DFT results

Calculations on tetragonal Ti2Nb3Co5 (space group P4/mmm) with r2SCAN+rVV10 yield a calculated band gap of 0.00 eV.
With PBEsol+DMFT, we obtain for cubic CoIrAl (space group F-43m) a calculated band gap of 0.00 eV.
Calculations on monoclinic Sc6Co3AsP2 (space group C2) (under an applied pressure of 10 GPa) with BEEF-vdW yield a calculated band gap of 0.00 eV.
Calculations on tetragonal LiAgScAlS4 (space group I-4) with HSE06 yield a calculated band gap of 3.50 eV.
Calculations on O1-NiO2 (space group P-3m1) with DD-r2SCANH (remark: doubtful: the k-points may have missed a band edge, or a crossing of bands) yield a calculated band gap of 2.24 eV.
Calculations on MoO3 (space group Cmcm) (-0.5% uniaxial strain along [010]) with HSE06 yield a calculated band gap of 1.10 eV. Experimentally, unstrained MoO3 (Pnma) has a band gap of 2.8 eV (powder, diffuse reflectance).
With PBEsol, we obtain for triclinic Cr4Al11 (space group P-1) ([100] axis strained uniaxially by +1.2%) a calculated band gap of 0.00 eV.
With AK13, we obtain for monoclinic Mg2SnCdSe4 (space group C2/m) ((010) plane strained biaxially by +0.75%) a calculated band gap of 1.02 eV.
With r2SCAN+rVV10, we obtain for monoclinic TiTaSe4 (space group C2/m) (lattice parameters set to HfTaSe4 values) a calculated band gap of 0.00 eV.
Calculations on rhombohedral Sr3Bi2O8 (space group R-3m) with evGW0@PBEsol yield a calculated band gap of 3.31 eV.
With LDA, we obtain for C2H9N4O4P (space group Cc) (at 2 GPa) a calculated band gap of 4.84 eV.
Calculations on monoclinic C2H6Zn (space group P21/c) (under an applied pressure of 2 GPa) with HSE06+D3 yield a calculated band gap of 5.36 eV.
Calculations on hexagonal Ni7Ge (space group P-6m2) ((0001) plane strained biaxially by +3.6%) with HSE06 (remark: doubtful: the cell isn't fully relaxed) yield a calculated band gap of 0.00 eV.
Calculations on hexagonal UCuGa (space group P63/mmc) with PBEsol+SOC yield a calculated band gap of 0.00 eV.
Calculations on monoclinic SrGeP2O8 (space group C2/m) with DD-r2SCANH yield a calculated band gap of 8.55 eV.
Calculations on orthorhombic PdRh3Ni4As2P2 (space group Pmm2) with HSE06 yield a calculated band gap of 0.00 eV.
Calculations on rhombohedral bismuth ((10-10) plane strained biaxially by -2%) with r2SCAN+D3(BJ) yield a calculated band gap of 0.00 eV. Experimentally, unstrained Bi (R-3m) has a smallest direct gap of 0.01 eV (semimetal, gap at L point, approximate).
With TASK, we obtain for rhombohedral Kr (krypton) (space group R-3m) a calculated band gap of 11.44 eV. As measured, Kr (Fm-3m) has a band gap of 11.59 eV.
Calculations on tetragonal Cu2CdO4 (space group I41/a) with r2SCAN yield a calculated band gap of 0.52 eV.
Calculations on trigonal SrMnSO6 (space group P312) with HSE06 yield a calculated band gap of 3.73 eV.
With PBEsol, we obtain for tetragonal CdSiP2 (cadmium silicon phosphide) (space group P-4m2) a calculated band gap of 0.40 eV. In experiments on CdSiP2 (I-42d), the band gap is 2.25 eV.
Calculations on orthorhombic Sr2Os4GeP3 (space group Amm2) with PBEsol yield a calculated band gap of 0.00 eV.
Calculations on tetragonal Zn5CrNi2O8 (space group P4/mmm) with HSEsol yield a calculated band gap of 0.00 eV.
With mBJ, we obtain for KHCl2 (space group R-3m) a calculated band gap of 8.13 eV.